Computed values

We ran HISS on zinc-blende GaSb [F-43m] (+2.4% shear strain between [001] and [110]) and found that its computed minimum direct band gap is 1.039 eV. Experiment gives unstrained GaSb (zincblende, F-43m) a band gap of 0.81 eV (4 K). When monoclinic Mg<sub>3</sub>VO<sub>4</sub> [P2/c] (under biaxial strain of -2.4% in the (100) plane) is calculated with r2SCAN, the lowest q = 0 optical phonon frequency ν<sub>opt</sub> (minus sign if imaginary) is 206.9 cm^-1. When IrPt [Pmma] is calculated with PBEsol, the electronic DOS in a window of about ±0.2 eV centered on the Fermi energy is 1.575 states/eV per atom. When monoclinic ZrPtGe [P2<sub>1</sub>/m] is calculated with BEEF-vdW, the average volume per atom is 18 A^3/atom. In the lab, ZrPtGe (Pnma) shows a volume of 16.91 Å³/atom (295 K, diffraction). When orthorhombic Ag<sub>2</sub>O<sub>3</sub> (silver(III) oxide) [Fdd2] (+3% [001] uniaxial strain) is calculated with SevenNet-l3i5+D3(BJ) (machine-learned potential), the lowest q = 0 optical phonon frequency ν<sub>opt</sub> (minus sign if imaginary) is 92.86 cm^-1. When cubic MgInF<sub>6</sub> [Fm-3m] is calculated with PET-MAD-S 1.6 (machine-learned potential), the average volume per atom is 16 A^3/atom. We ran r²SCAN+D3(BJ)-ATM on triclinic Sb<sub>3</sub>AsO<sub>4</sub>F<sub>4</sub> [P1] (remark: doubtful) and found that its electron effective mass is 0.83 m_e. We ran PBEsol on triclinic Ba<sub>3</sub>Ca<sub>5</sub>Cd<sub>2</sub> [P1] and found that its average volume per atom is 40 A^3/atom. We ran AM05 on cubic ScZrNi<sub>2</sub> [Fm-3m] (cell parameters taken from ScZrRu<sub>2</sub>) and found that its magnetization M is 0.0 μB per atom. We ran HSE06 on rhombohedral PdPtH<sub>6</sub> [R-3] ((10-10) biaxial strain, ε<sub>∥</sub> = +1.6%, ε<sub>⊥</sub> = 0) and found that its computed band-gap energy is 0.0 eV. When tetragonal TaNbCrRu [P4mm] is calculated with PBEsol+DMFT, the computed band-gap energy is 0.0 eV. We ran PBE0 on Sn4CdSTe4 [R3m] and found that its average volume per atom is 30 A^3/atom. When CaCrF6 [R-3m] is calculated with r2SCAN, the formation energy from the elements is -3.3 eV per atom. We ran r2SCAN on tetragonal CoRh<sub>3</sub>Si<sub>8</sub> [P422] and found that its average volume per atom is 14 A^3/atom. We ran r2SCAN on orthorhombic Au<sub>2</sub>ZnSiS<sub>4</sub> [Pmn2<sub>1</sub>] (remark: without LO-TO splitting) and found that its highest-frequency Γ mode without LO–TO splitting is 515 cm^-1. When K2Al2Se3S [P1] is calculated with r2SCAN, the average electronic part of the relative permittivity is 3.217 and the orientationally averaged refractive index in the long-wavelength limit is 1.794.